Simulation summary

compound	symmetry	experiment	functional	result
antifluorite dirubidium selenide	-	-	r2SCAN+rVV10	computed Kane energy at the minimum direct band gap 4.37 eV
Ba2LaI2Br5	P21/m	-	a learned potential, harmonic, on a structure that the potential relaxed and DFT didn't	MLIP-predicted lowest ω_opt(Γ) (< 0 if imaginary) 26 cm-1; maximum phonon frequency at Γ from a machine-learned interatomic potential (no NAC) 168 cm-1; lowest vibrational wavenumber among modes that double the unit cell (machine-learned force field, negative when imaginary) 14 cm-1; largest imaginary phonon frequency from a machine-learning potential (given as negative, 0 if none) 0 cm-1; MLIP maximum phonon frequency 174 cm-1; average vibrational frequency calculated with a machine-learned force field 92 cm-1
Cs2PbSe2	Ibam	-	r2SCAN meta-GGA	volume 43.8 A^3/atom
InGaSe2	R3m	-	r2SCAN+rVV10	electron band mass 0.14 m0
Rb2SbCl5	I4mm	-	r2SCAN, of the electrons alone, at long wavelengths	optical birefringence 0.138; refractive index n 1.709
ThOsTe3	Cmcm	-	HSE06 hybrid DFT	computed minimum direct energy gap 0.83 eV
MgGa2	P-62m	-	r2SCAN meta-GGA	theoretical density 4.95 g/cm3; crystal binding energy relative to isolated atoms 2.58 eV/atom; DOS(EF) 0.28 per eV per atom
RbAgBr2	Cmcm	-	r2SCAN+rVV10 with independent particles and HSE06's gap, at 589 nm	Δn at 589 nm (for hν < direct Eg) 0.041; sub-direct-gap refractive index n(589 nm) 1.87
Na2Au	I4/mcm	volume 25.31 Å³/atom (diffraction)	r2SCAN meta-GGA	volume 24.9 A^3/atom
ZrSn2	Fddd	-	r2SCAN meta-GGA	computed band gap 0.00 eV
selenium(IV) chloride	Fd-3m	-	r2SCAN+rVV10	net spin moment 0.00 μB/atom
HfZrNi	Fmmm	-	r2SCAN meta-GGA	solar absorption efficiency of a flat surface 34 %; negative of the ratio of the real to the imaginary part of the permittivity at 633 nm 0.38; power reflection coefficient at 633 nm 65 %; T_vis (daylight, 10 nm thick film) 22 %; reflectance difference between polarizations at 633 nm 3 points; imaginary part of the interband dielectric function averaged over 800–2500 nm 64.0